Computed values

Compound & Space group & System & observed & Theory & Remark & Mean atomic volume [Å3/atom] \\
\hline
ordered Ca0.5Sr0.5SnSe3 & P4/mmm & - & - & SevenNet-l3i5 (machine-learned potential) & - & 29.0 \\
Cd5SSe2Te2 & R3m & -0.5% uniaxial strain along [0001] & - & GGA-PBE & - & 31.4 \\
MoHg6 & Fm-3m & - & - & PET-OMat-S (machine-learned potential) & - & 23.0 \\
Sn3Ge2SiN8 & Pm & - & - & PET-OMat-S (machine-learned potential) & - & 14.5 \\
B2 TiRu & Pm-3m & - & volume = 14.42 Å³/atom (diffraction) & r2SCAN+rVV10 & - & 14.4 \\
ordered Cd0.5Zn0.5O & P3m1 & -1% biaxial strain parallel to (0001) & - & GGA-PBE & - & 14.3 \\
α-silicon nitride & - & +1% biaxial strain parallel to (0001) & unstrained Si3N4 (P31c): volume = 10.49 Å³/atom (diffraction) & PET-OMat-S (machine-learned potential) & - & 10.8 \\
K3RbSeTe4 & R3m & - & - & GGA-PBE & - & 43.4 \\
hexagonal close-packed tin & - & - & Sn (I41/amd): volume = 27.06 Å³/atom (298 K, diffraction) & DFT-LDA & - & 25.7 \\
ordered Sn0.5Si1.5GeC & Amm2 & - & - & GGA-PBEsol & - & 16.4 \\
Ba2TiSnO6 & Pmm2 & - & - & GGA-PBEsol & - & 13.4 \\
Nb3Si & Pm-3m & - & volume = 18.79 Å³/atom (diffraction) & MS2 & - & 16.5 \\
AgAsSe2 & R-3m & under 0.5 GPa & AgAsSe2 (R-3m) at ambient pressure: volume = 22.54 Å³/atom (diffraction) & r2SCAN+D3(BJ) & - & 20.8 \\
T′-Pr2CuO4 & I4/mmm & -0.5% biaxial strain in the (001) plane & unstrained Pr2CuO4 (I4/mmm): volume = 13.69 Å³/atom (diffraction) & MACE-MPA-0 (machine-learned potential) & - & 14.2 \\
ordered In0.75Ga0.25P & P-43m & -1.2% biaxial strain parallel to (111) & - & SevenNet-l3i5 (machine-learned potential) & - & 24.5 \\
Mn2PtPd & Pmmm & uniaxial [100] strain of +3.6% & - & GGA-PBEsol & - & 14.1 \\
SrAl2HfO6 & R32 & - & - & r2SCAN meta-GGA & - & 10.2 \\
Tb2Mn3Ge5 & Ibam & - & - & GGA-PBE & - & 17.1 \\
SiO2 (silica) & Pna21 & uniaxial [001] strain of +3% & unstrained SiO2 (P3221): volume = 12.57 Å³/atom (diffraction) & non-SCC DFTB (tight binding) & - & 14.3 \\
HfVO4 & Cmmm & under 8 GPa & - & GGA-PBEsol & - & 10.7 \\
wurtzite copper(I) chloride & P63mc & uniaxial [1-100] strain of -1% & unstrained CuCl (P63mc): volume = 21.25 Å³/atom (diffraction) & PET-OMat-S+D3(BJ) (machine-learned potential) & - & 18.8 \\
wurtzite CdTe & P63mc & - & CdTe (F-43m): volume = 34.01 Å³/atom (diffraction) & GGA-PBEsol & - & 33.9 \\
FePI & Pmn21 & +1% uniaxial strain along [010] & - & GGA-PBEsol & - & 17.8 \\
PbS (lead sulfide) & P63/mmc & - & PbS (Fm-3m): volume = 26.15 Å³/atom (diffraction) & PET-OMAD-S (machine-learned potential) & - & 31.4 \\
Nb2SnO6 & P-3m1 & under 6 GPa & Nb2SnO6 (C2/c) at ambient pressure: volume = 12.87 Å³/atom (diffraction) & PET-MAD-S 1.6 (machine-learned potential) & - & 11.0 \\
AuGaAl & F-43m & +3% biaxial strain parallel to (001) & - & SevenNet-0 (machine-learned potential) & - & 19.4 \\
ordered In0.75Al0.25P & P-43m & +2.4% biaxial strain parallel to (001) & - & r2SCAN meta-GGA & - & 24.8 \\
FeNiO2 & C2/m & uniaxial [010] strain of -0.5% & - & GGA-PBEsol & - & 9.1 \\
SnZnO2 & Cm & under 12 GPa & - & GGA-PBEsol & - & 12.8 \\
6H-silicon carbide & P63mc & +2% biaxial strain parallel to (0001) & unstrained SiC (6-layer polytype, P63mc): volume = 10.36 Å³/atom (diffraction) & Tersoff (force field) & - & 10.5 \\
O3-sodium cobalt oxide & - & - & - & PET-OMAD-S+D3(BJ) (machine-learned potential) & - & 9.1 \\
CdI2-type platinum diselenide & - & - & volume = 20.18 Å³/atom (diffraction) & optB88-vdW & doubtful: it relaxed to a cell whose proportions differ from the given one's by over 8% & 22.2 \\